First-principles data

Formula & Symmetry & experiment & Functional & Calculated band-gap energy [eV] \\
\hline
Li$_8$SiO$_6$ & P6$_3$cm & - & r2SCAN & 5.40 \\
BeMnAl$_2$O$_6$ & P-1 & - & r2SCAN+U & 2.01 \\
Bi$_2$O$_2$Se & P-3 & - & HSE06 & 2.19 \\
LiY$_2$CuSe$_4$ & Pm & - & HSE06 & 2.25 \\
BPO$_4$ & Pc & - & GW (G0W0 from r2SCAN) & 10.94 \\
NiVO$_3$ & Cc & - & r2SCAN+U & 0.88 \\
ZnLi2B2O5 & P2_1, monoclinic & - & HSE06 & 6.39 \\
SrAgP & P6$_3$/mmc & - & HSE06 & 0.90 \\
Tl$_2$SbAsO$_6$ & P-31c & - & HSE06 & 3.15 \\
Y$_3$Fe$_2$AlSi$_2$ & Cmcm & - & r2SCAN & 0.00 \\
KSrMn$_3$As$_3$ & P4/nmm & - & r2SCAN & 0.72 \\
Cs$_2$LiAcBr$_6$ & Fm-3m & - & DD-RSH-CAM with spin-orbit coupling & 7.15 \\
Ba$_2$Sb & Pnma & - & r2SCAN+rVV10 & 0.00 \\
CsNpO4 & P21/c & - & PBE & 1.19 \\
Mn2FeF6 & C2/m & - & PBE & 0.39 \\
LiLuS2 & R-3m & - & HSE06 & 2.92 \\
SrCuTeF & P4/nmm & - & HSE06 & 2.60 \\
LaYNiMnO6 & R3 & - & r2SCAN & 1.82 \\
NaLiCO$_3$ & P-6 & - & HSE06 & 6.47 \\
K$_6$Si$_2$OS$_6$ & P2$_1$/c & - & r2SCAN+rVV10 & 3.84 \\
MgBe$_2$P$_2$ & P-3m1 & - & HSE06 & 1.29 \\
Ra$_3$PtI$_4$ & P6$_3$/m & - & HSE06 & 1.02 \\
Ba2Mn2O5 & Cmcm & - & r2SCAN+U & 1.73 \\
Li$_3$VO$_4$ & P6$_3$mc & Li3VO4 (Pmn21): optical gap 3.87 eV (single crystal, UV-visible transmission edge) & an optimally tuned hybrid & 7.02 \\